Simulation summary

HSE06 gives As2 Sb1 Te3 (P-3m1) a theoretical bandgap energy of 0.00 eV.
PBEsol gives D022 NbPd3 (I4/mmm) (-1.5% biaxial strain in the (110) plane) a DOS within ~0.2 eV of EF of 0.462 states/eV per atom, a ⟨vF⟩ of 4.585 10⁵ m/s, an energy relative to the unstrained structure of 9.327 meV atom⁻¹ and a mean in-plane stress σ∥ (positive = tensile) of -6.496 GPa.
When C5H12O4 (I-4) is measured, a = 6.087, c = 8.496 Å (15 K, diffraction). r²SCAN+rVV10 gives C5H12O4 (I-4) (remark: doubtful) a length of lattice vector c of 8.302 angstrom.
rev-vdW-DF2 predicts that ordered SnS0.5Se1.5 (P-1) has an atomic volume of 26.1 Å^3/atom.
HSE06 gives Al1 La2 Lu1 O6 (I4/m) an E_f of -3.49 eV/atom.
MACE-MPA-0 (machine-learned potential) predicts that Al2 Fe1 Ir2 Mn1 Ti2 (P-4m2) has an atomic volume of 13.7 Å^3/atom.
PET-MAD-S 1.6 (machine-learned potential) predicts that MgLaAgSi2 (I-4m2) has an E_f of -0.55 eV/atom.
r²SCAN+rVV10 gives Co3 Mn1 Ni2 Pt2 (P-4m2) (at 4 GPa) a magnetic moment of 1.43 Bohr magnetons per atom.
Stillinger-Weber (force field) gives Cd4 Hg1 S4 Te1 (Cm) (-1.6% biaxial strain in the (001) plane) an atomic volume of 25.9 Å^3/atom.
HSE06 predicts that Fe2Ni9Pb (P4/mmm) has a magnetic moment of 1.13 Bohr magnetons per atom.
Experimentally, unstrained CsSn2Br5 (I4/mcm) has a = 8.504, c = 15.299 Å (powder, 295 K, synchrotron XRD). r²SCAN gives CsSn2Br5 (I4/mcm) (+3% uniaxial strain along [110]) a cell parameter a of 8.686 angstrom, a length of lattice vector c of 15.47 angstrom, a mass density of 4.384 g/cc, a mean NN distance of 2.890 angstrom, a shortest Br–neighbor distance in the first coordination shell of 2.704 angstrom and a maximum distance from Br to its first-shell neighbors of 3.208 angstrom.
PET-OMAD-S (machine-learned potential) predicts that Ge1 In1 Sc2 Sr1 (I4mm) has an E_f of -0.46 eV/atom.